We ran DFT-PBE on PdIrMn$_6$ in P$\bar{6}$m2 (+1.6% [0001] uniaxial strain) and found that its theoretical band gap E$_g$ is 0.00 eV.
We ran PET-OMat-S (machine-learned potential) on ordered In$_{0.8}$Al$_{0.2}$P in R3m (-2% biaxial strain parallel to (0001)) and found that its V/N is 24.5 Å3/atom.
We ran PBE+D3(BJ) on PtWTe$_4$ in Cm (pressure: 3 GPa) and found that its theoretical band gap E$_g$ is 0.00 eV.
When PtMo in Pmma is calculated with MACE-MPA-0 (machine-learned potential), the formation energy from the elements is -0.33 eV/atom.
We ran PBE+D3(BJ) on GaInSSe in P3m1 (+2.4% biaxial strain parallel to (0001)) and found that its strain along the (0001) plane normal is -1.681 %.
We ran DFT-PBE on Ta$_2$Se$_5$ in C2/m and found that its formation energy from the elements is -0.43 eV/atom.
When Ni$_2$PdRuGe$_4$ in Pm (-0.75% biaxial strain parallel to (001)) is calculated with PET-OMat-S (machine-learned potential), the strain energy E$_s$ is 1.009 meV atom⁻¹ and the average in-plane stress (tensile positive) is -1.477 GPa.
We ran DFT-PBE on Cs2NaBiBr6 in Fm-3m and found that its CBM effective mass is 0.44 m0.
When ordered Sc$_{0.5}$Ga$_{0.5}$N in P3m1 is calculated with DFT-PBEsol, the static dielectric constant ε$_0$ is 12.9.
When half-Heusler NiLuSb is calculated with PET-OMat-S (machine-learned potential), the V/N is 20.4 Å3/atom. When it is measured, the volume is 20.04 Å³/atom (diffraction).
When Cu3Au-type SnPt$_3$ (pressure: 4 GPa) is calculated with DFT-PBE, the V/N is 16.4 Å3/atom. As measured, SnPt3 (Pm-3m) at ambient pressure has a volume of 16.00 Å³/atom (diffraction).
We ran PBEsol+D3 on MgB$_2$Br$_8$ in P$\bar{3}$m1 and found that its CBM effective mass is 0.54 m0.
When GaCdMg in I$\bar{4}$m2 (lattice parameters set to MgCdSi values) is calculated with DFT-PBEsol, the mean distance to the closest neighbouring atom is 2.782 angstrom and the average nearest-neighbor distance at the 6-coordinate Ga site is 2.784 angstrom.
We ran MACE-MPA-0 (machine-learned potential) on Cu$_2$NaBr$_3$ in Cmcm and found that its minimum optical phonon frequency ω$_{min}$ at the Γ point (imaginary modes negative) is -33.32 cm^-1.
When Na4Cd2CS2 in P4/mmm is calculated with DFT (LDA) (remark: doubtful: it includes the strain energy of another functional's geometry), the formation energy from the elements is -0.12 eV/atom.
We ran SevenNet-0 (machine-learned potential) on HfCd$_2$SiN$_4$ in Pc and found that its formation energy from the elements is -0.65 eV/atom.
When Ca in Im$\bar{3}$m is calculated with DFT (LDA), the theoretical band gap E$_g$ is 0.00 eV. In the lab, Ca (phase not stated) shows a band gap of 0 eV (metallic, no gap).
When Co$_7$Ru in Cmm2 is calculated with DFT-PBE, the density of electronic states g(E) within roughly 0.2 eV on either side of the Fermi level is 1.179 states/eV per atom, the electron spin polarization in an energy window around E$_F$ is -19.68 % and the largest atomic spin magnetic moment is 1.771 μ_B.
When 1T-VS$_2$ in P$\bar{3}$m1 (lattice parameters set to PtS$_2$ values) is calculated with TPSS, the net spin moment is 0.38 μ_B/atom.
When Ga$_3$Sc$_2$YN$_6$ in P3m1 (pressure: 6 GPa) is calculated with DFT-PBEsol, the hole effective mass (harmonic mean over directions) is 0.637 m0.
We ran rSCAN on Re$_2$VAl in F$\bar{4}$3m (+3% [001] uniaxial strain) (remark: doubtful: it includes the strain energy of another functional's geometry) and found that its strain energy E$_s$ is 4.091 meV atom⁻¹.
We ran DFT (LDA) on Ni$_2$RuSi$_6$ in P$\bar{3}$m1 (remark: doubtful: it includes the strain energy of another functional's geometry) and found that its formation energy from the elements is -0.43 eV/atom.
When TiSrO$_3$ in P6$_3$/mmc (+2% uniaxial deformation along [1$\bar{1}$00], cell otherwise fixed) is calculated with DFT-PBEsol, the hole effective mass (harmonic mean over directions) is 1.673 m0, the strain energy E$_s$ is 3.350 meV atom⁻¹ and the applied uniaxial stress (σ > 0 for tension) is 4.719 GPa.
We ran PBE+U on Ni$_2$Sr$_3$O$_5$ in Immm (+2.4% biaxial strain parallel to (100)) and found that its density of electronic states g(E) within roughly 0.2 eV on either side of the Fermi level is 0.213 states/eV per atom, its electron spin polarization in an energy window around E$_F$ is -25.96 % and its largest atomic spin magnetic moment is 0.882 μ_B.
We ran DFT-PBEsol on SnGe2Te3 in P-3m1 and found that its unit-cell parameter a is 4.260 angstrom, its lattice parameter c is 10.47 angstrom, its D$_{calc}$ is 6.528 g/cm^3, its mean distance to the closest neighbouring atom is 2.991 angstrom, its minimum distance from Ge to its nearest neighbors is 2.964 angstrom and its maximum first-shell Ge–neighbour separation r$_{max}$ is 2.968 angstrom.
When a two-dimensional crystal of MoTe$_2$ (+2.4% equibiaxial in-plane strain) is calculated with DFT (LDA) (remark: without LO-TO splitting), the ω$_{max}$(Γ) is 296 cm^-1.
We ran SCAN on LuLaO$_3$ in C2/m and found that its theoretical band gap E$_g$ is 4.33 eV. Measurements on LuLaO3 (Pnma) find an optical gap of 5.6 eV (at an unstated temperature, on a single crystal).
When Co$_2$P in Pnma (under biaxial strain of +2.4% in the (100) plane, other dimensions fixed) is calculated with PET-OMat-S (machine-learned potential), the strain energy E$_s$ is 17.53 meV atom⁻¹ and the average in-plane stress (tensile positive) is 10.27 GPa.
We ran DFT-r2SCAN on Na2PdC2 in P-3m1 (at 10 GPa) and found that its V/N is 14.9 Å3/atom.
When Zr$_2$BaSrO$_6$ in Amm2 is calculated with vdW-DF-cx (remark: doubtful), the hole effective mass (harmonic mean over directions) is 1.219 m0.
When NiCo$_3$Si$_8$ in Cmmm is calculated with DFT (LDA), the formation energy from the elements is -0.60 eV/atom.
We ran PET-MAD-S 1.6 (machine-learned potential) on Mo$_4$WTa$_3$N$_4$ in P4mm and found that its isotropic shear modulus μ (Hill approximation) is 141.6 GPa, its Young's modulus (Voigt–Reuss–Hill average) is 358.8 GPa, its elastic tensor component C$_{11}$ is 437.8 GPa, its elastic tensor component C$_{12}$ is 219.5 GPa, its elastic tensor component C$_{13}$ is 140.4 GPa and its elastic tensor component C$_{33}$ is 436.5 GPa.